Simulation summary

According to r²SCAN, ordered Ge0.75Si0.25O2 (Cmmm, #65) has an energy relative to the Immm order of -2.914 meV/atom.
According to PW91, VNbCB (R3m, #160) has a density of states within about 0.2 eV of the Fermi level of 0.494 states/eV per atom and a mean Fermi velocity of 3.575 10⁵ m/s.
According to LDA, ZrSi2C2Sn (P3m1, #156) (remark: doubtful: it includes the strain energy of another functional's geometry) has a formation energy of 0.07 eV per atom.
According to LDA, YGa3Al4N8 (Pm, #6) has a mean electron effective mass of 0.26 electron masses.
According to MACE-MPA-0+D3(BJ) (machine-learned potential), zirconium silicon selenide (P4/nmm, #129) (fixed ZrSiTe cell) has a shear modulus (Hill average) of 36.86 GPa, a Young's modulus (Hill average) of 84.37 GPa, an elastic constant C11 of 181.7 GPa, an elastic constant C12 of 29.61 GPa, an elastic constant C13 of 37.26 GPa and an elastic constant C33 of 19.59 GPa.
According to r²SCAN, LaYAl2O6 (I-42m, #121) has a calculated band gap of 4.18 eV.
According to PBEsol+D3, AlB3N3P (Pmm2) (at 3 GPa) has a mean electron effective mass of 0.36 electron masses.
According to GW (G0W0@PBE), half-Heusler TaFeSb (F-43m) has a calculated smallest direct gap of 0.948 eV.
At the GGA-PBE level, tungsten carbide (F-43m, #216) shows a lattice constant a of 4.703 Å, a density of 12.51 g/cm³ and a mean distance to the nearest neighbour of 2.036 Å. Experiment gives WC (α, hexagonal, P-6m2) a density of 15.7 g/cm³ (293 K).
At the PET-OMAD-S (machine-learned potential) level, Ge3SiS8 (R-3m) shows a shear modulus (Hill average) of 43.23 GPa, a Young's modulus (Hill average) of 104.8 GPa, an elastic constant C11 of 122.3 GPa, an elastic constant C12 of 30.65 GPa, an elastic constant C13 of 25.26 GPa and an elastic constant C33 of 140.7 GPa.
At the GGA-PBE level, ScGa2Al3N6 (P3m1, #156) shows a hole mass (harmonic mean over directions) of 0.612 m_e.
At the PET-OMAD-S (machine-learned potential) level, rock salt tin monosulfide (Fm-3m, #225) shows a bulk modulus of 62 GPa. Measurements on SnS (alpha) find a bulk modulus of 36.6 GPa.
According to GGA-PBE, zinc blende aluminum nitride ((110) in-plane biaxial strain of -0.8%) has a volume of 10.5 Å³ per atom. When unstrained AlN (P63mc) is measured, the volume is 10.43 Å³/atom (diffraction).
At the PET-MAD-S 1.6 (machine-learned potential) level, ordered Sn0.0625Ge0.0625Si0.875 (P-42m, #111) shows a lowest optical phonon at the zone centre (negative if imaginary) of 90.30 cm⁻¹.
At the GFN1-xTB (tight binding) level, an isolated sheet of NbMoS3Se (strained -0.5% along both in-plane axes) shows a density of states within about 0.2 eV of the Fermi level of 0.811 states/eV per atom, an energy relative to the unstrained cell of 0.139 meV/atom and a mean in-plane stress, positive in tension of -0.423 N/m.
At the r²SCAN level, InAlN2 (P4/mmm) shows a shear modulus (Hill average) of 143.9 GPa, a Young's modulus (Hill average) of 354.7 GPa, an elastic constant C11 of 446.4 GPa, an elastic constant C12 of 59.33 GPa and an elastic constant C13 of 157.6 GPa.